## KAuO2 in Cmcm, +1.5% biaxial strain in the (001) plane
DFT (r2SCAN) results
atomic volume: 19.6 Å³ per atom
observed: unstrained KAuO2 (Pmmm): volume = 15.75 Å³/atom (diffraction)

## La3Pt6CuAu2 in C2/m
hybrid DFT (HSE06) results
enthalpy of formation: -0.80 eV per atom

## Sc2O2S in Immm
MACE-MPA-0 (machine-learned potential) results
enthalpy of formation: -3.12 eV per atom
observed: Sc2O2S (hexagonal, P63/mmc): formation enthalpy = -1828 kJ/mol (298 K)

## In2AlGaSe6 in P1
DFT (r2SCAN) results
reciprocal of the direction-averaged inverse hole effective mass: 0.456 m_e
Γ-point frequency of the computational cell's topmost phonon branch: 392.1 cm⁻¹
energy of mixing ΔE_mix (reference states: InGaSe3 and InAlSe3, both in space group Cc): 0.429 meV/atom